Simulation summary

NaGa(NH₂)₄ (space group P2₁/c) / r2SCAN+rVV10 / volume per atom: 9.6 Å³/atom [measured: volume 10.40 Å³/atom (diffraction)]
Sr2Cr0.75Al0.25TaO6 (space group Fm-3m), random alloy / r2SCAN+U (remark: The cell didn't keep the structure that is given, since the atoms of one kind of site moved 0.18 Å together, so its values are those of a distorted form) / volume per atom: 12.2 Å³/atom
LaPS₄ (space group I4₁/acd) / r2SCAN+rVV10 / volume per atom: 24.6 Å³/atom
TaNb₃Ru₄ intermetallic (space group P4/mmm) / r²SCAN / volume per atom: 15.8 Å³/atom